formula & space group & system & theory & remark & result & lab value \\
\hline
Co$_{3}$Ni$_{2}$Si$_{10}$ & C2/m & ε_[010] = -1.5%, uniaxial & PBE & - & DOS near E$_{F}$ (about ±0.4 eV) 0.220 states/eV per atom; ΔE vs. the undeformed cell 1.770 meV per atom; uniaxial stress (+ tensile, − compressive) -2.960 GPa & - \\
Mn$_{6}$IrFeN$_{2}$ & Fm$\bar{3}$m & - & SevenNet-l3i5 (machine-learned potential) & without LO-TO splitting & highest phonon wavenumber at q = 0 (without LO–TO splitting) 601 cm⁻¹ & - \\
Li$_{4}$Ti$_{2}$PbSiO$_{10}$ & P$\bar{4}$m2 & cell parameters taken from Li$_{4}$Ti$_{2}$SiGeO$_{10}$ & WC & - & theoretical minimum direct energy gap 2.295 eV & - \\
Pb2ZrTiO6 & Pmm2 & at 10 GPa & HSEsol & doubtful: the result may have an error that comes from the set-up or the analysis & theoretical band gap 3.38 eV & - \\
ordered Cd$_{0.5}$Zn$_{0.5}$S$_{0.5}$Se$_{0.5}$ & P3m1 & (0001) plane strained biaxially by +0.75% & PBEsol & - & hole effective mass m$_{h}$* harmonically averaged over directions 0.294 m_e; ΔE vs. the undeformed cell 0.685 meV per atom; average in-plane stress (σ$_{xx}$ + σ$_{yy}$)/2 (tensile > 0) 0.771 GPa & - \\
cubic SrHfO3 & Pm-3m & at 3 GPa & LDA & - & volume per atom 13.2 Å³/atom & - \\
TiHfCN & P4/mmm & ε_[001] = -1.6%, uniaxial & PBEsol & - & mean lateral strain ε$_{lat}$ 0.279 % & - \\
SnSi4C5 & I-4m2 & - & PBEsol+D3 & - & hole effective mass m$_{h}$* harmonically averaged over directions 0.532 m_e & - \\
Al2SeS & P-6m2 & - & PBE+D3(BJ) & without LO-TO splitting & highest phonon wavenumber at q = 0 (without LO–TO splitting) 483 cm⁻¹ & - \\
ErMn$_{2}$F$_{8}$ & I$\bar{4}$2m & - & PBE+U & - & formation energy per atom -3.40 eV/atom & - \\
MnFe$_{2}$Ni$_{9}$ & Cmmm & (001) plane strained biaxially by +0.8% & LDA & - & magnetic moment per atom 1.16 μB/atom & - \\
MgFeO$_{2}$ & P4/mmm & - & PBE & - & magnetic moment per atom 0.74 μB/atom & - \\
boron nitride & P$\bar{6}$m2 & - & PBE0 & - & theoretical minimum direct energy gap 6.585 eV & BN (hexagonal (layered), P63/mmc): smallest direct gap = 6.42 eV (film, 300 K, photocurrent excitation spectroscopy) \\
α-nickel(II) sulfide & - & +1.2% shear deformation between [11$\bar{2}$0] and [1$\bar{1}$00] & PBE & - & DOS near E$_{F}$ (about ±0.2 eV) 0.666 states/eV per atom; ⟨v$_{F}$⟩ 3.301 10⁵ m/s; ΔE vs. the undeformed cell 0.102 meV per atom; τ 0.228 GPa & - \\
AgCu$_{2}$Bi & F$\bar{4}$3m & cell parameters taken from AgCu$_{2}$Sn & PBEsol & - & DOS near E$_{F}$ (about ±0.2 eV) 0.339 states/eV per atom; ⟨v$_{F}$⟩ 7.502 10⁵ m/s & - \\
palladium silicide & I4/mmm & - & MACE-MPA-0 (machine-learned potential) & doubtful & formation energy per atom -0.63 eV/atom & Pd2Si (P-62m): formation enthalpy = -240.2 kJ/mol \\
ordered Hf$_{0.5}$Zr$_{0.5}$N & P$\bar{6}$m2 & - & PET-OMat-S (machine-learned potential) & - & arithmetic mean of the Voigt and Reuss shear moduli 140.7 GPa; aggregate Young's modulus Y (VRH) 352.5 GPa; c$_{11}$ 450.7 GPa; c$_{12}$ 143.1 GPa; c$_{13}$ 117.3 GPa; c$_{33}$ 479.6 GPa & - \\
LaLuFe$_{2}$O$_{6}$ & R32 & - & PBEsol & - & DOS near E$_{F}$ (about ±0.2 eV) 0.543 states/eV per atom; spin polarization P close to the Fermi level -67.73 %; maximum site-projected spin moment 2.362 Bohr magnetons & - \\
Mg$_{2}$LaTe$_{3}$F & P$\bar{6}$m2 & (0001) plane strained biaxially by +0.8% & PBEsol & - & ΔE vs. the undeformed cell 1.222 meV per atom; average in-plane stress (σ$_{xx}$ + σ$_{yy}$)/2 (tensile > 0) 1.040 GPa & - \\
ordered CuMnAs$_{0.5}$P$_{0.5}$ & P4mm & - & PBEsol & not the ground state & density ρ 7.705 g/cm^3; mean NN distance 2.302 Å; a-axis lattice constant 3.425 Å; lattice parameter c 6.300 Å; average nearest-neighbor distance at the 9-coordinate P site 2.404 Å & - \\
BaMnSb$_{2}$ & I4/mmm & - & r²SCAN+rVV10 & - & volume per atom 30.5 Å³/atom & volume = 31.22 Å³/atom (diffraction) \\
ordered Ba$_{0.5}$Ca$_{0.5}$RuO$_{3}$ & Amm2 & - & SevenNet-0 (machine-learned potential) & - & lowest zone-centre optic mode frequency (negative when imaginary) -66.75 cm⁻¹ & - \\
ZrPtS$_{2}$Se$_{2}$ & P3m1 & - & LDA & doubtful: it includes the strain energy of another functional's geometry & formation energy per atom -1.02 eV/atom & - \\
Cd$_{3}$Br$_{4}$Cl$_{2}$ & P$\bar{1}$ & - & r2SCAN & doubtful & hole effective mass m$_{h}$* harmonically averaged over directions 1.209 m_e & - \\